Calculated properties

| Formula | Symmetry | Case | Theory | Remark | Highest phonon wavenumber at q = 0 (without LO–TO splitting) [cm^-1] | experiment |
|---|---|---|---|---|---|---|
| ordered Sn0.5Ge0.5 | #186 | under uniaxial strain of +1.6% in the [11-20] direction, other dimensions fixed | r²SCAN | without LO-TO splitting | 236 | - |
| gallium monoarsenide (GaAs) | - | uniaxial strain ε = +1.5% along [110] | GFN1-xTB (tight binding) | without LO-TO splitting | 213 | unstrained GaAs (F-43m): highest zone-centre phonon 268.2 cm⁻¹ (far-infrared ellipsometry) |
| InGaAl3P5 | Imm2 | - | PET-MAD-S 1.6 (machine-learned potential) | without LO-TO splitting | 467 | - |
| TaHfSe4 | P-6m2 | - | PBE+D3(BJ) | without LO-TO splitting | 250 | - |